First-principles data

PBEsol0 run on ordered Ga0.5In0.5N (space group P3m1) finished: theoretical band gap = 2.04 eV [expt.: Ga0.5In0.5N (alloy, wurtzite, P63mc): band gap = 1.75 eV (film, 295 K, optical absorption)]
PBE+D3(BJ) run on WTaS4 (space group P1) finished: theoretical band gap = 0.00 eV
PBE+D3(BJ) run on SnSeS (space group Imma) finished: theoretical band gap = 0.30 eV [expt.: SnSeS (alloy, P-3m1): band gap = 1.59 eV (nanostructure, diffuse reflectance)]
HSE06@PBE run on ordered Hf0.75Zr0.25S2 (space group P2/m), freestanding sheet, 1L finished: theoretical band gap = 2.08 eV
PBEsol run on PbSi5C6 (space group P31m) finished: theoretical band gap = 2.12 eV
HSE06 run on cubic AlSb (110) surface, film thickness 4.4 Å finished: theoretical band gap = 2.08 eV [expt.: bulk AlSb (F-43m): band gap = 1.6 eV (300 K)]
HSE06@PBE run on ordered Si0.5Sn0.5 (110) surface (space group F-43m), 10.7 Å film with H-terminated surfaces finished: theoretical band gap = 1.52 eV
r2SCAN run on D03 LaMg3 finished: theoretical band gap = 0.00 eV [expt.: band gap = 0 eV (a metal, no gap)]
GW (G0W0 from PBEsol) run on Sn2KRbO3 (space group R-3m) finished: theoretical band gap = 1.89 eV
PBEsol run on W2TaS6, freestanding sheet finished: theoretical band gap = 0.00 eV
r²SCAN+rVV10 run on O3-NaCoO2 (space group R-3m), (11-20) surface, 10.1 Å film finished: theoretical band gap = 0.52 eV
PBE run on ordered Sn0.25Si0.75 (010) surface (space group Fmm2), 4.8 Å film with H-terminated surfaces finished: theoretical band gap = 1.13 eV
HSE06@PBE run on α-GaAgO2 (11-20) surface, film thickness 4.5 Å finished: theoretical band gap = 2.11 eV [expt.: bulk GaAgO2 (α, R-3m): band gap = 2.4 eV]
HSE06@PBE run on KO4Cl, (001) thin film, thickness ~7 Å, S replacing the outermost O atoms finished: theoretical band gap = 3.58 eV
PBE run on Ge (space group Cmcm) finished: theoretical band gap = 0.00 eV
HSE06 run on VNb3C2 (space group P3m1) finished: theoretical band gap = 0.00 eV